DFT results

HSE06 gives Ru11Rh3 in P3m1 an elastic stiffness constant C$_{33}$ of 684.4 GPa, an elastic stiffness constant C$_{44}$ of 148.7 GPa and a Voigt-Reuss-Hill Poisson ratio ν$_{VRH}$ of 0.277.

MACE-MPA-0 (machine-learned potential) gives a neutral Rh antisite on the Cu site (next to 6 Cu, 4 Pt and 2 Rh) in RhPt$_{2}$Cu$_{5}$ in I4/mmm (32-atom supercell, elemental reference states) a ΔE$_{f}$ of 0.20 eV.

r²SCAN predicts that a (10$\bar{1}$0)-oriented SrPd$_{2}$Al surface in P6$_{3}$/mmc (11.3 Å thick) has an average nearest-neighbor distance of 2.698 Å, a z$_{max}$ − z$_{min}$ of the slab's atomic positions of 9.920 Å and a shortest interatomic distance of 2.522 Å.

r2SCAN+D3(BJ) predicts that TiSn$_{2}$S$_{2}$SeTe$_{3}$ in P1 has a cell volume per atom of 27.5 Å³ per atom.

PBEsol predicts that a (10$\bar{1}$1)-oriented BaGa$_{3}$ surface in P6$_{3}$/mmc (14.5 Å thick) has a γ$_{surf}$ of 0.66 J/m².

PBEsol predicts that a (110)-oriented Ti$_{3}$RuPd$_{4}$ surface in P4/mmm (11.2 Å thick) has a γ$_{surf}$ of 1.93 J/m².

vdW-DF3-opt2 gives Bi substituting for Se (site 3 of 4) in 4H(a)-tantalum(IV) selenide (1-in-24 replacement) a density of states N(E) averaged over approximately E$_{F}$ ± 0.4 eV of 0.697 states/eV per atom.

r²SCAN predicts that the (11-20) surface of TiPtGa in P63/mmc (4.4 Å film) has a work function φ of 4.71 eV.

HSE06 predicts that a (100)-oriented Fe$_{8}$Al$_{2}$Si surface in C2/m (5.0 Å thick) has a computed VBM–CBM gap of 0.00 eV.

HSE06 gives an Y_La center in La3MnAlS7 in P63 (1 in 6) (remark: not the ground state) a computed widest band gap in the vicinity of the Fermi level of 2.684 eV, a computed gap between the highest occupied and lowest unoccupied levels of 2.684 eV, a total magnetic moment per cell of 10 Bohr magnetons and a maximum local spin moment of 4.490 Bohr magnetons.

r²SCAN predicts that a (101)-oriented TaRu$_{2}$ surface in I4$_{1}$/amd (7.6 Å thick) has a work function φ of 4.35 eV.

HSE06 gives SrNi$_{4}$Cu$_{8}$ in C2/m a density of states N(E) averaged over approximately E$_{F}$ ± 0.4 eV of 0.316 states/eV per atom.

PBEsol gives a film with its surfaces parallel to the (001) planes of Au$_{3}$In (~10 Å thick, outermost In replaced by Sn) a work function φ of 4.68 eV.

r2SCANh gives Se substituting for S in CaCu$_{2}$GeS$_{4}$ in I$\bar{4}$2m (1-in-16 replacement) a computed widest band gap in the vicinity of the Fermi level of 2.135 eV and a computed gap between the highest occupied and lowest unoccupied levels of 2.135 eV.

r2SCAN+SOC predicts that neutral V_As (4-fold site) in CsZn4As3 in P4/mmm (32-atom cell, from the pure elements) has a ΔE$_{f}$ of 2.30 eV.

LDA predicts that a (010)-oriented Rh2O3(II)-type gallium sesquioxide surface (5.0 Å thick) (remark: doubtful: it includes the strain energy of another functional's geometry) has a γ$_{surf}$ of 1.73 J/m².

r2SCAN+D3(BJ) predicts that Ta substituting for Ca in CaPd$_{2}$P$_{2}$ in P2/m (1-in-6 replacement) has a density of states N(E) averaged over approximately E$_{F}$ ± 0.4 eV of 0.370 states/eV per atom.

r²SCAN predicts that a neutral Ga antisite on the Sb site (site 1 of 5) in Ga$_{3}$Al$_{3}$AsSb$_{5}$ in P3m1 (cell size N$_{atoms}$ = 36) (remark: doubtful: the moment doesn't fit the electron count, so bands are partly filled on this k-mesh) has a total magnetic moment per cell of 0.875 Bohr magnetons and a maximum local spin moment of 0.100 Bohr magnetons.

HSE06 gives C substituting for N in Zn$_{2}$NBr in Pna2$_{1}$ (1-in-8 replacement) a computed widest band gap in the vicinity of the Fermi level of 2.052 eV, a computed gap between the highest occupied and lowest unoccupied levels of 2.052 eV, a total magnetic moment per cell of 1 Bohr magnetons and a maximum local spin moment of 0.359 Bohr magnetons. Experimentally, undoped Zn2NBr (Pna21) has a band gap of 3.28 eV.

vdW-DF-C09 predicts that a (10$\bar{1}$1)-oriented Cu$_{3}$Si$_{2}$ surface in R$\bar{3}$m (6.9 Å thick) (remark: doubtful: it includes the strain energy of another functional's geometry) has a γ$_{surf}$ of 1.75 J/m².

MVS predicts that Sc substituting for Y in YB$_{4}$ (yttrium tetraboride) in P4/mbm (1-in-8 replacement) has a density of states N(E) averaged over approximately E$_{F}$ ± 0.4 eV of 0.112 states/eV per atom.

LDA predicts that a neutral Zr vacancy (site 2 of 3) in Zr5P2S4 in R-3m (33-atom cell) has a density of states N(E) averaged over approximately E$_{F}$ ± 0.4 eV of 0.396 states/eV per atom.

HSE06 gives In$_{2}$Al$_{6}$As$_{6}$BiSb in Cm an energy relative to the composition-weighted average of InAl$_{3}$As$_{3}$Sb and InAl$_{3}$As$_{3}$Bi in their P3m1 forms of 0.163 meV per atom.

LDA gives the (010) surface of CaH2PbO2Br2 in Cm (5.8 Å film) an ionization energy of 6.71 eV.